DFT results

At the GGA-PBEsol level, IrCrO4 (space group Cmmm) (remark: not the ground state) shows a N(E) within ~0.4 eV of EF of 0.446 states/eV per atom and a largest atomic spin magnetic moment of 1.906 μB.

According to PET-OMat-S+D3(BJ) (machine-learned potential), 2H-WSSe (-1% biaxial strain in the (0001) plane) has a min. optical phonon freq. at Γ (imag. as negative) of 23.35 cm-1.

According to LDA (VWN), Mn3AlC (space group Pm-3m) (spins ferromagnetic) has a N(E) within ~0.4 eV of EF of 0.943 states/eV per atom, a spin polarization P close to the Fermi level of -21.69 % and a largest atomic spin magnetic moment of 1.197 μB. As measured, Mn3AlC (perovskite type, Pm-3m) has an ordered moment of 1.25 μB (for Mn).

At the r²SCAN level, ZnB2CSi (space group Pmn21) (+2.4% uniaxial strain along [100]) shows a N(E) within ~0.2 eV of EF of 0.094 states/eV per atom.

At the r²SCANh level, Cs2TiCl6 (space group Fm-3m) (+2.25% shear strain between [110] and [001]) shows a calculated Eg of 3.4 eV. In the lab, Cs2TiCl6 (Fm-3m) shows an optical gap of 2.54 eV (film, optical absorption onset).

At the r²SCAN level, ZrHfN (space group Pmn21) (remark: doubtful: it includes the strain energy of another functional's geometry) shows an E_form of -1.4 eV/atom.

At the GGA-PBE level, Hg4CI4 (space group I4/mmm) (remark: doubtful: it includes the strain energy of another functional's geometry) shows an E_form of 0.5 eV/atom.

According to GGA-PBEsol, Nb2SnO6 (space group P-3m1) has a calculated Eg of 1.0 eV. As measured, Nb2SnO6 (C2/c) has an optical gap of 2.3 eV (powder, diffuse reflectance).

According to GGA-PBEsol, Si8C5Ge3 (space group Cm) (+1.2% uniaxial strain along [001]) has a mean atomic volume of 14 Å³ per atom.

At the LDA level, NiCdO4 (space group Amm2) shows a mean atomic volume of 10 Å³ per atom.

At the TPSS level, iron (space group Fm-3m) shows a N(E) within ~0.2 eV of EF of 1.536 states/eV per atom and a mean magnitude of the group velocity on the Fermi surface of 3.912 10⁵ m/s.

According to GGA-PBE, Ba2YCu5S6 (space group C2/m) (+1.5% biaxial strain in the (100) plane) has a mean atomic volume of 21 Å³ per atom.

According to HSE06@PBE, HfSnO4 (space group Cmmm) (+2% biaxial strain in the (001) plane) has a calculated lowest direct bandgap of 3.989 eV.

At the GGA-PBEsol level, SrVSb2 (space group I4/mmm) (remark: not the ground state) shows a magnetic moment per atom of 0.1 μ_B/atom.

According to PBE+U, K6Mn2O7 (space group P21/c) has an E_form of -1.8 eV/atom.

At the HSE06@PBE level, gallium(III) arsenide (space group R-3m) shows a calculated lowest direct bandgap of 1.210 eV. In experiments on GaAs (F-43m), the band gap is 1.43 eV (bulk).